Calculated properties

GGA-PBEsol run on V6FeAu in Pm-3 finished: E_form = -0.1 eV per atom
GGA-PBEsol run on ZnSiO₃ (zinc metasilicate) in Ibam, ε_biax = +1.5% in the (001) plane finished: energy relative to the unstrained structure = 2.542 meV atom⁻¹, mean in-plane normal stress in the tension-positive convention = 2.081 GPa
DFT-LDA run on alpha-Bi₂SeO₅, -4.5% biaxial (100) strain at constant perpendicular cell length (remark: doubtful) finished: hole conductivity effective mass (directional harmonic mean) = 2.326 m0
DFT-LDA run on GaAlN₂ in P3m1, -1.5% strain along the [1-100] axis, no transverse cell relaxation finished: computed lowest direct bandgap = 3.202 eV
GGA-PBE run on GeSi7 in Pm finished: average volume per atom = 21 Å3/atom
rigid-ion Morse (force field) run on cubic SrTiO3 in Pm-3m, -3% uniaxial strain along [001] finished: energy relative to the unstrained structure = 6.473 meV atom⁻¹, tension-positive uniaxial stress = -5.916 GPa
GGA-PBE run on NiCoSi₂ in Pmm2 finished: average volume per atom = 11 Å3/atom
GGA-PBE run on CuIr₂ in I4/mmm finished: E_form = 0.1 eV per atom
GGA-PBE run on SiSn in R-3m, ε_biax = +1% in the (11-20) plane (remark: without LO-TO splitting) finished: maximum zone-center phonon frequency (no LO-TO splitting) = 424 cm-1
GGA-PBEsol run on Al3GaSb2As2 in Pmm2 finished: average volume per atom = 26 Å3/atom
GGA-PBEsol run on SnGe₃ in P-4m2, ε_biax = +1% in the (110) plane finished: a = 4.173 Å, c = 5.972 Å, ρ = 5.377 g/cc, mean nearest-neighbour (NN) spacing = 2.537 Å, min. Sn–1NN distance = 2.626 Å, distance from tin to the furthest atom in its first coordination sphere = 2.626 Å
GGA-PBE run on Ga2AlInO6 in R3 (remark: doubtful) finished: hole conductivity effective mass (directional harmonic mean) = 1.552 m0
r²SCAN run on β-Fe₂PO₅ in I4₁/amd, ε_[110] = +1%, uniaxial finished: a = 5.357 Å, c = 12.45 Å, ρ = 4.140 g/cc, mean nearest-neighbour (NN) spacing = 1.726 Å, min. Fe–1NN distance = 2.053 Å, distance from iron to the furthest atom in its first coordination sphere = 2.079 Å [experimental value: unstrained Fe2PO5 (I41/amd): a = 5.342, c = 12.485 Å (17 K, diffraction); unstrained Fe2PO5 (Pnma): density 4.18 g/cm³ (single crystal, direct density measurement)]
GGA-PBEsol run on Sn₂Ag₃Pd₃ in Pmm2, ε_biax = -2.4% in the (100) plane (remark: doubtful) finished: energy relative to the unstrained structure = 12.35 meV atom⁻¹
GGA-PBEsol run on Sr2FeVO6 in P4/mmm, at 16 GPa finished: net spin moment = 0.3 Bohr magnetons per atom
GGA-PBE run on Ge₅Si₇ in P3m1 finished: shear modulus (VRH average) = 56.31 GPa, Young's modulus (Voigt–Reuss–Hill average) = 135.7 GPa, stiffness matrix element C11 = 161.9 GPa, stiffness matrix element C12 = 41.77 GPa, stiffness matrix element C13 = 24.52 GPa
GGA-PBE run on Sn2SeTe, sheet, +3% biaxial strain in its plane finished: hole conductivity effective mass (directional harmonic mean) = 0.118 m0, energy relative to the unstrained structure = 17.52 meV atom⁻¹, average in-plane stress (tensile positive) = 1.666 N/m
GGA-PBE run on H₂NbSbO₆ in R-3 finished: average volume per atom = 9 Å3/atom
GGA-PBE run on Ag₂PbO₂ (silver plumbite) in C2/c, -3% strain along the [100] axis, no transverse cell relaxation (remark: doubtful) finished: hole conductivity effective mass (directional harmonic mean) = 0.933 m0
GGA-PBEsol run on Zr₂CP in P4/mmm finished: wavenumber of the lowest-lying optical phonon at the Brillouin zone centre (negative if imaginary) = 123.0 cm-1
vdW-DF run on cotunnite-type magnesium hydride finished: average volume per atom = 9 Å3/atom [experimental value: MgH2 (P42/mnm): volume 10.27 Å³/atom (diffraction)]
vdW-DF2 run on AuAgCs₂Cl₆ in Fm-3m finished: density of electronic states g(E) within roughly 0.2 eV on either side of the Fermi level = 0.238 states/eV per atom
vdW-DF-cx run on NbTaO₅ in Pm, ε_[001] = +1.5%, uniaxial (remark: doubtful) finished: hole conductivity effective mass (directional harmonic mean) = 2.034 m0
PET-OMAD-S (machine-learned potential) run on Zr₃Hf₅N₈ in Cm, ε_[010] = -2%, uniaxial finished: average volume per atom = 11 Å3/atom